Computed values

## hexagonal ordered GaTe<sub>0.5</sub>Se<sub>0.5</sub> (P-6m2, no. 187)
PET-OMAD-S+D3(BJ) (machine-learned potential) results
elastic stiffness c44: 13.30 GPa
Poisson's ratio (Hill): 0.261

## hexagonal Cs<sub>6</sub>AuCuO<sub>2</sub> (P-6m2, no. 187)
MACE-MPA-0 (machine-learned potential) results
elastic stiffness c44: 4.98 GPa
Poisson's ratio (Hill): 0.267
speed of sound (longitudinal, polycrystalline): 2.123 km s⁻¹
S-wave velocity of the polycrystalline material: 1.197 km s⁻¹
Debye temperature from elastic constants: 116.5 K

## tetragonal TiAgIr<sub>2</sub> (P4/mmm, no. 123)
PET-OMat-S (machine-learned potential) results
elastic stiffness c44: 134.4 GPa
Poisson's ratio (Hill): 0.293
speed of sound (longitudinal, polycrystalline): 4.903 km s⁻¹
S-wave velocity of the polycrystalline material: 2.653 km s⁻¹
Debye temperature from elastic constants: 355.9 K

## cubic ordered AlAs<sub>0.75</sub>P<sub>0.25</sub> (P-43m, no. 215)
r2SCAN results
elastic stiffness c44: 60.05 GPa
Poisson's ratio (Hill): 0.256
H<sub>V</sub> (empirical estimate): 7.011 GPa
speed of sound (longitudinal, polycrystalline): 6.474 km s⁻¹
S-wave velocity of the polycrystalline material: 3.706 km s⁻¹
Debye temperature from elastic constants: 435.3 K

## rhombohedral ordered Sn<sub>0.2</sub>Ge<sub>0.8</sub> (R3m, no. 160)
MACE-MPA-0 (machine-learned potential) results
elastic stiffness c44: 26.26 GPa
Poisson's ratio (Hill): 0.297
H<sub>V</sub> (empirical estimate): 4.445 GPa
speed of sound (longitudinal, polycrystalline): 4.383 km s⁻¹
S-wave velocity of the polycrystalline material: 2.355 km s⁻¹
Debye temperature from elastic constants: 265.6 K

## trigonal ordered SnS<sub>1.75</sub>Se<sub>0.25</sub> (P3m1, no. 156)
PET-OMat-S+D3(BJ) (machine-learned potential) results
elastic stiffness c44: 10.03 GPa

## tetragonal CoTiAl (I4mm, no. 107)
MACE-MPA-0 (machine-learned potential) results
elastic stiffness c44: 63.32 GPa
Poisson's ratio (Hill): 0.328
speed of sound (longitudinal, polycrystalline): 6.207 km s⁻¹
S-wave velocity of the polycrystalline material: 3.143 km s⁻¹
Debye temperature from elastic constants: 436.4 K

## rocksalt columbium carbide (Fm-3m, no. 225)
WC results
elastic stiffness c44: 174.1 GPa
Poisson's ratio (Hill): 0.225
speed of sound (longitudinal, polycrystalline): 8.761 km s⁻¹
S-wave velocity of the polycrystalline material: 5.221 km s⁻¹
Debye temperature from elastic constants: 771.9 K
measured: C44 150 GPa (rock salt, single crystal), Poisson's ratio 0.21 (fcc), Debye temperature 790 K (calorimetric, T³ term of the low-temperature heat capacity)

## Ga2AlSb2As (P3m1)
PBE results
elastic stiffness c44: 28.05 GPa

## Hg4BeSeTe4 (R3m)
PET-OMAD-S (machine-learned potential) results
elastic stiffness c44: 11.97 GPa

## rhombohedral ordered Sc<sub>0.875</sub>Al<sub>0.125</sub>N (R-3m, no. 166)
PET-OMat-S (machine-learned potential) results
elastic stiffness c44: 135.8 GPa

## tetragonal SrSnO<sub>2</sub>S (P4/mmm, no. 123)
SevenNet-0 (machine-learned potential) results
elastic stiffness c44: 33.63 GPa
Poisson's ratio (Hill): 0.266
speed of sound (longitudinal, polycrystalline): 5.931 km s⁻¹
S-wave velocity of the polycrystalline material: 3.348 km s⁻¹
Debye temperature from elastic constants: 428.2 K

## hexagonal Ni<sub>7</sub>Al<sub>2</sub>Ge<sub>2</sub> (P-6m2, no. 187)
MACE-MPA-0 (machine-learned potential) results
elastic stiffness c44: 46.51 GPa

## silver subfluoride (Ag2F) (P-3m1)
PET-OMat-S (machine-learned potential) results
elastic stiffness c44: 12.73 GPa
Poisson's ratio (Hill): 0.389
speed of sound (longitudinal, polycrystalline): 3.532 km s⁻¹
S-wave velocity of the polycrystalline material: 1.503 km s⁻¹
Debye temperature from elastic constants: 203.0 K

## hexagonal Au<sub>2</sub>CuSn<sub>3</sub> (P6<sub>3</sub>/mmc, no. 194)
PET-MAD-S 1.6 (machine-learned potential) results
elastic stiffness c44: 24.07 GPa
Poisson's ratio (Hill): 0.364
speed of sound (longitudinal, polycrystalline): 3.280 km s⁻¹
S-wave velocity of the polycrystalline material: 1.515 km s⁻¹
Debye temperature from elastic constants: 182.8 K

## CsCl-type ZrCu
r2SCAN results
elastic stiffness c44: 46.24 GPa

## Zr3Si3N8 (R3)
PET-MAD-S 1.6 (machine-learned potential) results
elastic stiffness c44: 73.65 GPa
Poisson's ratio (Hill): 0.282
speed of sound (longitudinal, polycrystalline): 7.685 km s⁻¹
S-wave velocity of the polycrystalline material: 4.238 km s⁻¹
Debye temperature from elastic constants: 619.2 K

## zincblende zinc monoselenide
r2SCAN results
elastic stiffness c44: 42.48 GPa
Poisson's ratio (Hill): 0.298
speed of sound (longitudinal, polycrystalline): 4.490 km s⁻¹
S-wave velocity of the polycrystalline material: 2.410 km s⁻¹
Debye temperature from elastic constants: 283.4 K
measured: C44 39.84 GPa (cubic, single crystal, 300 K, ultrasonic), Poisson's ratio 0.29, longitudinal speed of sound 4.37 km/s, transverse speed of sound 2.46 km/s, Debye temperature 273 K

## wurtzite indium monoarsenide (P6<sub>3</sub>mc, no. 186)
LDA results
remark: doubtful
elastic stiffness c44: 22.26 GPa
Poisson's ratio (Hill): 0.311
H<sub>V</sub> (empirical estimate): 3.956 GPa
speed of sound (longitudinal, polycrystalline): 4.068 km s⁻¹
S-wave velocity of the polycrystalline material: 2.128 km s⁻¹
Debye temperature from elastic constants: 235.6 K
measured: InAs (F-43m): Poisson's ratio 0.282 (isotropic average of measured elastic constants), Knoop hardness 330 kgf/mm² (298 K), longitudinal speed of sound 4.2 km/s, transverse speed of sound 2.35 km/s; InAs (sphalerite, F-43m): Debye temperature 249 K

## rhombohedral FeNiGe<sub>2</sub>O<sub>6</sub> (R-3, no. 148)
MACE-MPA-0 (machine-learned potential) results
remark: not the ground state
elastic stiffness c44: 15.68 GPa

## trigonal Sc<sub>3</sub>Ga<sub>2</sub>Al<sub>3</sub>N<sub>8</sub> (P3m1, no. 156)
PET-MAD-S 1.6 (machine-learned potential) results
elastic stiffness c44: 56.28 GPa
Poisson's ratio (Hill): 0.316
speed of sound (longitudinal, polycrystalline): 8.203 km s⁻¹
S-wave velocity of the polycrystalline material: 4.258 km s⁻¹
Debye temperature from elastic constants: 617.9 K

## tetragonal ScYN<sub>2</sub> (P4/mmm, no. 123), constrained to the ScInN<sub>2</sub> lattice
LDA results
elastic stiffness c44: 149.1 GPa

## α-elemental tantalum
TPSS results
elastic stiffness c44: 90.70 GPa
Poisson's ratio (Hill): 0.335
speed of sound (longitudinal, polycrystalline): 4.320 km s⁻¹
S-wave velocity of the polycrystalline material: 2.151 km s⁻¹
Debye temperature from elastic constants: 274.3 K
measured: C44 82.49 GPa (bcc, single crystal, 300 K, adiabatic), Poisson's ratio 0.35 (body-centered cubic), longitudinal speed of sound 4100 m/s (bcc), transverse speed of sound 2036 m/s, or 2.036 km/s (293 K), Debye temperature 247 K (extrapolated to infinite temperature)

## tetragonal ordered EuSe<sub>0.5</sub>Te<sub>0.5</sub> (P4/mmm, no. 123)
MACE-MPA-0 (machine-learned potential) results
elastic stiffness c44: 18.82 GPa